DFT-r2SCAN run on Ba2In2Sb3 [C2/m] finished: E_f = -0.81 eV per atom
r2SCAN+D4 run on mercury(I) fluoride [I4/mmm, No. 139] finished: modulus of rigidity = 17 GPa, Young's modulus = 45 GPa
r2SCANh run on gadolinium scandate [P6_3cm, No. 185] (remark: the magnetic order is undecided) finished: max. atomic moment = 6.89 μ_B, saturation magnetic polarisation J_s = 0.40 T, energy gain of the FM state over the most stable alternative spin configuration = -3 meV per magnetic atom
r2SCAN+rVV10 run on La7In3N2 [Cmmm] finished: net magnetization = 0.00 μ_B/atom
r2SCAN+U, with HSE06's ε∞ run on triclinic cobalt metavanadate finished: ε_s = 15.1
DFT-r2SCAN run on TmNi6Si4 [P-6m2, No. 187] finished: minimum over directions of the phonon-limited resistivity ρ at 300 K (r2SCAN, with SOC correction if any) = 17.82 micro-ohm cm
DFT-HSE06 run on Fe3Al2Si3 [P-1, No. 2] finished: computed VBM–CBM gap = 1.00 eV [lab value: band gap = 0.18 eV (polycrystal, Arrhenius plot of resistivity)]
Meep, on r2SCAN+D4 run on joséite-B (Bi4Te2S) finished: wire-grid polarizer extinction ratio at 248 nm = 16.5 dB, TM transmittance of the wire-grid polarizer at 248 nm = 47 %
DFT-r2SCAN run on type-I clathrate Ba4Au3Si20(111) slab finished: surface energy γ = 0.87 J m-2
DFT-r2SCAN run on MgZr4N5 [I4/m, No. 87] finished: compression modulus = 243 GPa
DFT-r2SCAN run on Nb5W3(110) slab [P4/mmm, No. 123] finished: surface energy γ = 2.68 J m-2
DFT-r2SCAN run on Li3RhH4 [Cmcm, No. 63] finished: volume = 9.2 A^3/atom
DFT-r2SCAN run on V2Mn3Al [P-3m1] finished: modulus of rigidity = 86 GPa, Young's modulus = 201 GPa
Boltzmann equation in the hybrid HSE06 run on Y2VO5 [C2/c, No. 15] finished: ratio of coherences' conductivity κ_C to total lattice thermal conductivity at 300 K (Boltzmann equation, HSE06) = 23.00 %, mean relative phonon linewidth at 300 K (HSE06) = 3.0 %
r2SCAN+rVV10 run on CsYCdSe3 [Cmcm] finished: κ_L along a at 300 K (BTE, r2SCAN) = 2.10 W m⁻¹ K⁻¹, b-axis lattice thermal conductivity at 300 K from the Boltzmann transport equation with r2SCAN = 0.69 W m⁻¹ K⁻¹, κ_L along c at 300 K (r2SCAN-BTE) = 1.45 W m⁻¹ K⁻¹, phonon MFP at 50% of cumulative κ_L at 300 K from the Boltzmann transport equation with r2SCAN = 10.9 nm, lattice contribution to the thermal conductivity at 300 K (directional average, single isotope per element, r2SCAN + BTE) = 1.43 W m⁻¹ K⁻¹, relative weight of four-phonon processes in the scattering of heat-conducting phonons at 300 K (r2SCAN Boltzmann transport) = 14.5 %
r2SCAN with independent particles and HSE06's gap, where absorption reaches 1 per μm run on Cu2SiSe3 [Cc, No. 9] finished: E(α = 1 μm⁻¹) = 1.48 eV
r2SCAN+U run on NaGaVO4 [P2/c] finished: volume = 12.0 A^3/atom
DFT-HSE06 run on LaMoO4 [P21/c] finished: volume = 13.3 A^3/atom
DFT-r2SCAN run on Fe6CoAl [R-3m, No. 166] finished: ratio of the second-largest to the largest principal plasma energy = 0.94, solar absorptivity of a planar surface = 37 %, visible light transmittance of a film 200 nm thick = 0.00 %, negative of the ratio of the real to the imaginary part of the permittivity at 555 nm = 0.10, reflectance (555 nm) = 53 %, reflectance contrast between polarisations at 555 nm = 2 points
DFT-r2SCAN run on ScCo2Si2(105) slab [I4/mmm, No. 139], spin-restricted finished: E_vac − E_F = 4.19 eV
DFT-HSE06 run on TlUO3 [Pm-3m] finished: computed E_g (direct) = 3.64 eV, computed energy gap including spin-orbit interaction = 3.14 eV
rev-vdW-DF2 run on Ba4HgO [Cmcm, No. 63] finished: calculated density = 4.85 g/cc, energy above the lowest-energy combination of other phases = 49 meV/atom, total density of states (TDOS) at E_F = 0.78 per eV per atom
r2SCAN+rVV10 run on NbSe4 [P-1, No. 2] finished: modulus of rigidity = 13 GPa, Young's modulus = 32 GPa
DFT-HSE06 run on InTeS [P2_1/c, No. 14] finished: computed E_g (direct) = 1.04 eV, computed energy gap including spin-orbit interaction = 0.48 eV
DFT-r2SCAN run on TlIn5S6 [P2_1/m, No. 11] finished: compression modulus = 37 GPa
DFT-r2SCAN run on LaRh3P(100) slab [P4mm, No. 99] finished: surface energy γ = 1.72 J m-2
DFT-r2SCAN run on Ti6MoCo5 [Immm, No. 71] finished: E_f = -0.35 eV per atom
DFT-r2SCAN run on K3Sr [Pm-3m, No. 221] finished: square root of the Fermi-surface average of v_F² = 6.99 10⁵ m/s, ω_p,a = 4.06 eV, intraband plasma frequency for b-axis polarisation = 4.06 eV, c-axis plasma energy ħω_p = 4.06 eV
anisotropic Eliashberg theory in r2SCAN run on ditungsten boride [I4/m, No. 87] finished: Tc within anisotropic Migdal-Eliashberg theory at the r2SCAN level = 5.9 K [lab value: W2B (C16, I4/mcm): superconducting temperature = 3.18 K]
an independent-particle absorption spectrum (r2SCAN+rVV10, shifted to G0W0's gap) run on MgZn3Se4 [I-42m] finished: constringence = 16.7, E(α = 1 μm⁻¹) = 3.21 eV, long-wavelength birefringence in the independent-particle approximation = 0.000, spread of the absorption onset energy E_onset between polarisations = 0.00 eV, index of refraction n(λ → ∞) at the independent-particle level = 2.30, independent-particle electronic dielectric constant = 5.30
a model fitted to full electron-phonon transport (PBEsol, on bands fitted to HSE06's, with spin-orbit coupling) run on zincblende aluminium phosphide finished: peak p-type power factor (PF) = 26 μW/(cm K²)
AMSET without the carriers' screening of phonons (r2SCAN's bands fitted to HSE06's, with spin-orbit coupling) run on Cu2InAlSe3S [P1, No. 1] finished: POP share of the total hole scattering rate at 600 K (pure crystal) = 96 %, AMSET p-type PF_best/PF_worst at 600 K and the optimal doping for the best axis = 1.1, peak thermoelectric power factor (PF) for holes along the most favorable axis calculated with AMSET at 600 K = 22.8 μW/(cm K²), AMSET electrical conductivity at 600 K for a hole concentration of 10¹⁹ cm⁻³ = 20 S/cm, hole mobility at p = 10¹⁹ cm⁻³ and 600 K (AMSET) = 13 cm2/V·s